## Bi2OS2 (P21/c)
DFT (r2SCAN) results
theoretical band gap: 1.83 eV
observed: Bi2OS2 (tetragonal layered, CeOBiS2 type, P4/nmm): band gap 0.99 eV (powder, diffuse reflectance)

## Ni2PtRh2Co3 (Cm, #8)
DFT (r2SCAN) results
theoretical band gap: 0.00 eV

## PtVHf2 (P4/mmm, #123)
DFT (LDA) results
theoretical band gap: 0.00 eV

## AgCuPd2La2Ca2 (Cm, #8), at 1.5 GPa
DFT (LDA) results
theoretical band gap: 0.00 eV

## Na2O (Fd-3m), -1% biaxial strain in the (111) plane
hybrid DFT (HSE06) results
theoretical band gap: 2.29 eV

## Ba2Pt2Au2BiAsSn2 (Pm)
DFT (LDA) results
theoretical band gap: 0.00 eV

## Ag2CuFr3As2 (C2/m, #12)
rev-vdW-DF2 results
theoretical band gap: 1.02 eV

## C6HBr2N3O6 (C2), at 3 GPa
HSE06+D3(BJ) results
theoretical band gap: 3.32 eV

## C2H2N6O4 (P21/c, #14), at 2 GPa
HSE06+D3(BJ) results
theoretical band gap: 4.82 eV

## Ag2MgGeTe4 (C2, #5)
evGW0@r²SCAN results
theoretical band gap: 1.04 eV

## RuPdBaGe2 (I-4m2, #119)
PBEsol+SOC results
theoretical band gap: 0.00 eV

## ReMoTiTe6 (Cm, #8)
optB88-vdW results
theoretical band gap: 0.00 eV